First-principles data

LiAg2Ga3O6 (space group C2/m) by HSE06 → theoretical bandgap energy 2.54 eV
Ge2In2STe4 (space group P-3m1) by SCAN+rVV10 (remark: doubtful: the cell isn't fully relaxed) → theoretical bandgap energy 0.00 eV
NiHf4Ge (space group No. 97) by PBEsol → theoretical bandgap energy 0.00 eV
GaS (space group No. 160) by HSE06+D3(BJ) → theoretical bandgap energy 2.35 eV; vs expt.: GaS (3-layer polytype, R3m): band gap = 2.53 eV (nanostructure, optical)
LaBaTe2 (space group No. 166), +2% equibiaxial strain in (0001) by HSE06 → theoretical bandgap energy 0.00 eV
CdRhHf4 (space group No. 123), using the Hf4RhIn cell parameters by PBEsol+DMFT → theoretical bandgap energy 0.00 eV
InGaBAlAs4 (space group No. 6) by HSE06 → theoretical bandgap energy 0.47 eV
Mg2GeO4 (space group Fd-3m) by r²SCAN → theoretical bandgap energy 4.13 eV; vs expt.: Mg2GeO4 (spinel, Fd-3m): optical gap = 5.1 eV (film, spectroscopic ellipsometry)
NaTlZnS2 (space group C2/m) by GW (G0W0 from HSE06) → theoretical bandgap energy 2.45 eV
Zn2HgAsI3 (space group Pm), +2.4% biaxial strain in the (010) plane, other dimensions held by sX-LDA → theoretical bandgap energy 1.34 eV
PdTeSe (space group No. 14), uniaxially strained by +1.6% along [010] by r²SCAN → theoretical bandgap energy 0.00 eV
ordered WS1.5Te0.5 (space group No. 6) by vdW-DF-C09 → theoretical bandgap energy 0.80 eV
Sb4Se4Br3Cl (space group No. 156) by HSE03 → theoretical bandgap energy 1.30 eV
ordered Hg0.25Zn0.75S (space group No. 8), at 2 GPa by PBEsol+D3(BJ) → theoretical bandgap energy 1.28 eV
Al5Mg (space group No. 1) by HSE06 → theoretical bandgap energy 0.00 eV
ZnMgSeS (space group No. 1) by HSE06 → theoretical bandgap energy 2.93 eV
orthorhombic HgO, -2% equibiaxial strain in (001) by GW (G0W0 from r2SCAN) → theoretical bandgap energy 2.66 eV; vs expt.: unstrained HgO (Pnma): band gap = 2.2 eV
TlSrO6I (space group No. 149) by PBEsol → theoretical bandgap energy 1.66 eV
V5Ta (space group No. 65), using the TaW5 cell parameters by LDA → theoretical bandgap energy 0.00 eV
WHf2N3 (space group No. 71), using the Hf2CrN3 cell parameters by vdW-DF-C09 → theoretical bandgap energy 0.00 eV
GaAlFe6Si4 (space group No. 139) by mBEEF → theoretical bandgap energy 0.00 eV
TiAs2O6F2 (space group P-3m1) by DD-RSH-CAM → theoretical bandgap energy 6.64 eV
InZnTi4N2 (space group No. 187), uniaxially strained by -3% along [1-100] by rMS-RPBEl → theoretical bandgap energy 0.00 eV
Ta2BaO6 (space group No. 12) by HSE06 → theoretical bandgap energy 5.60 eV; vs expt.: Ta2BaO6 (orthorhombic): band gap = 4.1 eV
HgMg4SeTe4 (space group No. 44) by LDA → theoretical bandgap energy 1.19 eV
hafnon (HfSiO4) by HSEsol → theoretical bandgap energy 7.13 eV; vs expt.: HfSiO4 (amorphous): band gap = 6.0 eV
CdI2-type HfS2, at 1.5 GPa by B3LYP → theoretical bandgap energy 2.20 eV; vs expt.: HfS2 (P-3m1) at ambient pressure: band gap = 1.96 eV
CsKLi2ZrSe4 (space group P2), -3% uniaxial strain along [100] by DD-PBE0 → theoretical bandgap energy 4.09 eV
Mn3Ge (space group No. 139) by PBEsol+SOC (remark: not the ground state) → theoretical bandgap energy 0.00 eV; vs expt.: Mn3Ge (phase not stated): band gap = 0 eV (a metal, no gap)
Na2K2GeO4 (space group No. 12) by r2SCAN50 → theoretical bandgap energy 5.25 eV
Cd3MgSeTe3 (space group No. 160), shear strain of +2.4% between the [11-20] and [0001] directions by r²SCAN → theoretical bandgap energy 1.31 eV
ordered Sn0.25Si0.75 (space group No. 160) by rSCAN → theoretical bandgap energy 0.34 eV